First-principles data

crystal & space group & case & theory & remark & result & expt. \\
\hline
orthorhombic silicon(IV) oxide (SiO$_2$) & Pna2$_1$, orthorhombic & -0.8% uniaxial strain along [001] & MACE-MPA-0 (machine-learned potential) & without LO-TO splitting & highest optical phonon frequency at Γ 1158 cm⁻¹ & unstrained SiO2 (P42/mnm): highest zone-centre phonon 966.2 cm⁻¹ (Raman) \\
rhombohedral zinc silicon nitride (ZnSiN$_2$) & R$\bar{3}$m, rhombohedral & - & DFT-PBEsol & - & bulk modulus B 254 GPa & - \\